Formula  Symmetry  Case  Method  Remark  Result  expt.
Ag1 Cu1 In1  I4mm  under biaxial strain of -1.5% in the (100) plane  DFT-PBEsol  -  lowest optical phonon at the zone centre (negative if imaginary) 111.8 cm⁻¹  -
Hg1 S4 Se2 Zn5  P3m1  -  DFT-r2SCAN  -  lowest optical phonon at the zone centre (negative if imaginary) 24.12 cm⁻¹; mean lattice thermal conductivity at 300 K 2.873 W/(m K); lattice thermal conductivity across the c axis at 300 K 3.821 W/(m K); mean lattice thermal conductivity at 300 K with a single isotope of each element 2.976 W/(m K)  -
cuprous nitride  Pm-3m  -  DFT-PBEsol  -  lowest optical phonon at the zone centre (negative if imaginary) 91.50 cm⁻¹  -
Ag2 Ge1 S3  Cc  under biaxial strain of -0.5% in the (010) plane  PET-OMAD-S (machine-learned potential)  -  lowest optical phonon at the zone centre (negative if imaginary) 24.46 cm⁻¹  -
Ba1 Mo2 O8 Sr1  Pm  -  DFT-r2SCAN  -  lowest optical phonon at the zone centre (negative if imaginary) 45.68 cm⁻¹  -
Cl6 Mg1 Sr1 Tl2  R-3  -  MACE-MPA-0 (machine-learned potential)  -  lowest optical phonon at the zone centre (negative if imaginary) 29.82 cm⁻¹  -
Cd4S3Se  P-4m2  -  DFT-PBEsol  -  lowest optical phonon at the zone centre (negative if imaginary) 39.70 cm⁻¹  -
ordered Mg<sub>0.25</sub>Zn<sub>0.75</sub>S  P3m1  -  DFT-PBEsol  -  lowest optical phonon at the zone centre (negative if imaginary) 47.86 cm⁻¹  -
Ge1 I1 O6 Sc1  P312  -  DFT-PBEsol  doubtful: two programs disagree under PBEsol  lowest optical phonon at the zone centre (negative if imaginary) -52.09 cm⁻¹  -
Hf3 Mn1 P4  P3m1  -  DFT-PBEsol  -  lowest optical phonon at the zone centre (negative if imaginary) 92.92 cm⁻¹  -
chalcopyrite zinc silicon diarsenide  I-42d  -  DFT-PBEsol  -  lowest optical phonon at the zone centre (negative if imaginary) 70.87 cm⁻¹; mean lattice thermal conductivity at 300 K 19.29 W/(m K); lattice thermal conductivity across the c axis at 300 K 19.63 W/(m K); lattice thermal conductivity along the c axis at 300 K 18.59 W/(m K); mean lattice thermal conductivity at 300 K with a single isotope of each element 19.95 W/(m K)  thermal conductivity 14 W/(m K) (300 K), thermal conductivity 14 W/(m K) (298 K)
Ge2 Ni2 Pd1 V1  P4mm  under 15 GPa pressure  DFT-r2SCAN  -  lowest optical phonon at the zone centre (negative if imaginary) 110.5 cm⁻¹  -
cubic MgTi<sub>2</sub>O<sub>4</sub>  -  [001] axis strained uniaxially by +2%  DFT-r2SCAN  -  lowest optical phonon at the zone centre (negative if imaginary) 181.3 cm⁻¹  -
potassium tetrafluorogallate  P4/mmm  -  DFT-PBEsol  -  lowest optical phonon at the zone centre (negative if imaginary) -30.34 cm⁻¹  -
Al1 C1 Zr3  Pm-3m  constrained to the Ti<sub>3</sub>AlC lattice  DFT-HSE06  -  lowest optical phonon at the zone centre (negative if imaginary) 209.4 cm⁻¹  -
As2 Ga2 In3 Sb3  R3m  -  DFT-r2SCAN  -  lowest optical phonon at the zone centre (negative if imaginary) 29.25 cm⁻¹; mean lattice thermal conductivity at 300 K 13.28 W/(m K); lattice thermal conductivity across the c axis at 300 K 14.69 W/(m K); mean lattice thermal conductivity at 300 K with a single isotope of each element 13.38 W/(m K)  -
Ba1 O1 Se1 Zn1  P3m1  constrained to the BaZnOTe lattice  DFT-PBEsol  -  lowest optical phonon at the zone centre (negative if imaginary) 63.69 cm⁻¹  -
Br2 Cl2 Cs2 Zn1  I4/mmm  -  DFT-PBEsol  -  lowest optical phonon at the zone centre (negative if imaginary) -57.87 cm⁻¹; mean electronic relative permittivity 3.323; long-wavelength refractive index (mean over directions) 1.823; birefringence (extraordinary less ordinary index) -0.030  -
Ba1 Li1 Sr1  I4mm  -  PET-MAD-S 1.6 (machine-learned potential)  -  lowest optical phonon at the zone centre (negative if imaginary) 58.01 cm⁻¹  -
In3 Se4 V1  I-43m  -  DFT-PBEsol  -  lowest optical phonon at the zone centre (negative if imaginary) 28.19 cm⁻¹  -
C40 CrSi2  P6222  -1% biaxial strain in the (0001) plane  DFT-PBEsol  -  lowest optical phonon at the zone centre (negative if imaginary) 207.5 cm⁻¹; mean lattice thermal conductivity at 300 K 28.64 W/(m K); lattice thermal conductivity across the c axis at 300 K 27.06 W/(m K); lattice thermal conductivity along the c axis at 300 K 31.82 W/(m K); mean lattice thermal conductivity at 300 K with a single isotope of each element 30.54 W/(m K)  unstrained CrSi2 (P6222): thermal conductivity 11.7 W/(m K) (polycrystal, 94% dense, 300 K, less the electrons' part, laser flash), thermal conductivity 10.5 W/(m K) (single crystal, in the basal plane, 300 K, less the electrons' part), thermal conductivity 14.5 W/(m K) (single crystal, along c, 300 K, less the electrons' part)
kesterite Cu2ZnSnSe4  I-4  -  PET-OMat-S (machine-learned potential)  -  lowest optical phonon at the zone centre (negative if imaginary) 57.14 cm⁻¹  -
D03 Mn3Ga  Fm-3m  -  DFT-HSE06  not the ground state; doubtful  lowest optical phonon at the zone centre (negative if imaginary) 149.4 cm⁻¹  -
Ga1 In3 S3 Se1  Pm  -3% (001) biaxial strain, out-of-plane dimension fixed  DFT-HSE06  -  lowest optical phonon at the zone centre (negative if imaginary) 43.01 cm⁻¹  -